{"compound": "C3H3IO2", "space_group": "Cmce", "system": "at 1 GPa", "method": "HSE06+D3(BJ)", "atomic volume [Å³/atom]": 12, "experimental value": "C3H3IO2 (Cmce) at ambient pressure: volume = 13.97 Å³/atom (213 K, diffraction)"}
{"compound": "Ta3Ir3Ge2Si", "space_group": "P-62m, No. 189", "method": "GGA-PBEsol", "atomic volume [Å³/atom]": 15}
{"compound": "AlGaN2", "space_group": "R-3m, No. 166", "method": "GGA-PBEsol", "atomic volume [Å³/atom]": 9}
{"compound": "CoP2 (cobalt diphosphide)", "space_group": "Pa-3, No. 205", "method": "SCAN", "atomic volume [Å³/atom]": 13}
{"compound": "Sc3RhCo2Ge3", "space_group": "Amm2, No. 38", "method": "r²SCAN", "atomic volume [Å³/atom]": 16}
{"compound": "Sn (elemental tin)", "space_group": "Cmcm, No. 63", "system": "(001)-plane biaxial strain: +1.5%", "method": "PET-MAD-S 1.6 (machine-learned potential)", "atomic volume [Å³/atom]": 39, "experimental value": "unstrained Sn (I41/amd): volume = 27.06 Å³/atom (298 K, diffraction)"}
{"compound": "BaGa2B2O7", "space_group": "R32", "method": "WC", "atomic volume [Å³/atom]": 16, "experimental value": "BaGa2B2O7 (Cmcm): volume = 12.36 Å³/atom (diffraction)"}
{"compound": "C3H9ClSn", "space_group": "P21/m, No. 11", "method": "PET-MAD-S 1.6+D3(BJ) (machine-learned potential)", "atomic volume [Å³/atom]": 12}
{"compound": "V2ReS6", "space_group": "Cm, No. 8", "method": "r2SCAN+D3(BJ)", "atomic volume [Å³/atom]": 17}
{"compound": "Ca2ScAg4Ge3", "space_group": "P-4m2, No. 115", "method": "r²SCAN", "atomic volume [Å³/atom]": 21}
{"compound": "Cu5S4Te", "space_group": "I-4, No. 82", "method": "r²SCAN", "atomic volume [Å³/atom]": 19}
{"compound": "HfSn4S8Se2", "space_group": "C2/m", "system": "-3% biaxial strain in the (001) plane", "method": "SevenNet-l3i5+D3(BJ) (machine-learned potential)", "atomic volume [Å³/atom]": 22}
{"compound": "Sr2PdPtAu2Al4", "space_group": "Amm2", "method": "r²SCAN", "atomic volume [Å³/atom]": 21}
{"compound": "La2RhAl4Ge2", "space_group": "I4/mmm, No. 139", "method": "r²SCAN", "atomic volume [Å³/atom]": 21}
{"compound": "MgZn5O6", "space_group": "C222, No. 21", "system": "(010)-plane biaxial strain: +0.8%", "method": "GGA-PBEsol", "atomic volume [Å³/atom]": 12}
{"compound": "pyrite-type silicon(IV) oxide", "method": "GGA-PBEsol", "atomic volume [Å³/atom]": 7, "experimental value": "SiO2 (P3221): volume = 12.58 Å³/atom (298 K, diffraction)"}